{"compound": "rock-salt SeSr", "space_group": "Fm-3m", "system": "(001) biaxial strain, ε = -3.6%", "method": "DFT (PBEsol)", "remark": "without LO-TO splitting", "highest-frequency Γ mode without LO–TO splitting [1/cm]": 175, "lab value": "unstrained SeSr (Fm-3m): zone-centre TO phonon = 141 cm⁻¹"}
{"compound": "cubic MoNbNiW", "space_group": "F-43m", "method": "DFT (PBEsol)", "remark": "without LO-TO splitting", "highest-frequency Γ mode without LO–TO splitting [1/cm]": 228}
{"compound": "OZn", "system": "at a pressure of 8 GPa", "method": "DFT (PBEsol)", "remark": "without LO-TO splitting", "highest-frequency Γ mode without LO–TO splitting [1/cm]": 572, "lab value": "OZn (P63mc): highest zone-centre phonon = 552 cm⁻¹ (the silent B1 mode, at 10 K, by inelastic neutron scattering, on a single crystal)"}
{"compound": "LiGa2", "space_group": "Fm-3m", "method": "r2SCAN meta-GGA", "remark": "without LO-TO splitting", "highest-frequency Γ mode without LO–TO splitting [1/cm]": 426}
{"compound": "hcp Sc", "space_group": "P63/mmc", "method": "PET-OMAD-S (machine-learned potential)", "remark": "without LO-TO splitting", "highest-frequency Γ mode without LO–TO splitting [1/cm]": 190, "lab value": "highest zone-centre phonon = 230.5 cm⁻¹ (inelastic neutron scattering)"}
{"compound": "rock-salt LaS", "space_group": "Fm-3m", "system": "-2.4% biaxial strain in the (001) plane", "method": "r2SCAN meta-GGA", "remark": "without LO-TO splitting", "highest-frequency Γ mode without LO–TO splitting [1/cm]": 292}
{"compound": "tetragonal TiW2", "space_group": "I4/mmm", "method": "PET-OMAD-S (machine-learned potential)", "remark": "without LO-TO splitting", "highest-frequency Γ mode without LO–TO splitting [1/cm]": 249}
{"compound": "tetragonal MgO3Zn2", "space_group": "I4/mmm", "system": "ε_[001] = -2.25%, uniaxial", "method": "DFT (PBEsol)", "remark": "without LO-TO splitting", "highest-frequency Γ mode without LO–TO splitting [1/cm]": 540}
{"compound": "tetragonal Al5TaTiW", "space_group": "P4/mmm", "method": "PET-OMAD-S (machine-learned potential)", "remark": "without LO-TO splitting", "highest-frequency Γ mode without LO–TO splitting [1/cm]": 333}
{"compound": "ilmenite-type O3SiZn", "space_group": "R-3", "method": "DFT (PBEsol)", "remark": "without LO-TO splitting", "highest-frequency Γ mode without LO–TO splitting [1/cm]": 769}
{"compound": "trigonal Al2AsInP2", "space_group": "P3m1", "method": "PET-MAD-S 1.6 (machine-learned potential)", "remark": "without LO-TO splitting", "highest-frequency Γ mode without LO–TO splitting [1/cm]": 423}
{"compound": "L12 Ga3Sc", "system": "(111) biaxial strain, ε = -2.25%", "method": "PET-OMAD-S (machine-learned potential)", "remark": "without LO-TO splitting", "highest-frequency Γ mode without LO–TO splitting [1/cm]": 270}
{"compound": "rock-salt SrS", "space_group": "Fm-3m", "system": "+3% biaxial strain in the (111) plane", "method": "DFT (PBEsol)", "remark": "without LO-TO splitting", "highest-frequency Γ mode without LO–TO splitting [1/cm]": 172, "lab value": "unstrained SrS (NaCl type, Fm-3m): zone-centre TO phonon = 194 cm⁻¹"}
{"compound": "L10 CuNi", "method": "DFT (PBEsol)", "remark": "without LO-TO splitting", "highest-frequency Γ mode without LO–TO splitting [1/cm]": 289}
{"compound": "CuBaAs", "space_group": "P-6m2", "method": "DFT (PBEsol)", "remark": "without LO-TO splitting", "highest-frequency Γ mode without LO–TO splitting [1/cm]": 192}
{"compound": "trigonal MoP3TaV", "space_group": "P3m1", "method": "DFT (PBEsol)", "remark": "without LO-TO splitting", "highest-frequency Γ mode without LO–TO splitting [1/cm]": 433}
{"compound": "orthorhombic IIn", "space_group": "Cmcm", "method": "PET-OMAD-S (machine-learned potential)", "remark": "without LO-TO splitting", "highest-frequency Γ mode without LO–TO splitting [1/cm]": 88}
{"compound": "tetragonal ScSe2Tl", "space_group": "I4/mcm", "method": "vdW-DF2", "remark": "without LO-TO splitting", "highest-frequency Γ mode without LO–TO splitting [1/cm]": 309}
{"compound": "beta1-AlCu3", "system": "(001) biaxial strain, ε = +0.8%", "method": "PET-OMat-S (machine-learned potential)", "remark": "without LO-TO splitting", "highest-frequency Γ mode without LO–TO splitting [1/cm]": 284}
{"compound": "cubic TaW3", "space_group": "Pm-3m", "method": "DFT (PBEsol)", "remark": "without LO-TO splitting", "highest-frequency Γ mode without LO–TO splitting [1/cm]": 197}
{"compound": "β1-NiZn", "space_group": "P4/mmm", "method": "DFT (PBEsol)", "remark": "without LO-TO splitting", "highest-frequency Γ mode without LO–TO splitting [1/cm]": 267}
{"compound": "AlB2-type B2Y", "system": "at a pressure of 8 GPa", "method": "PET-OMAD-S (machine-learned potential)", "remark": "without LO-TO splitting", "highest-frequency Γ mode without LO–TO splitting [1/cm]": 663}
{"compound": "rhombohedral CHf2O", "space_group": "R3m", "method": "DFT (PBEsol)", "remark": "without LO-TO splitting", "highest-frequency Γ mode without LO–TO splitting [1/cm]": 635}
{"compound": "tetragonal CN2Nb4", "space_group": "I4/mmm", "method": "PET-MAD-S 1.6 (machine-learned potential)", "remark": "without LO-TO splitting", "highest-frequency Γ mode without LO–TO splitting [1/cm]": 604}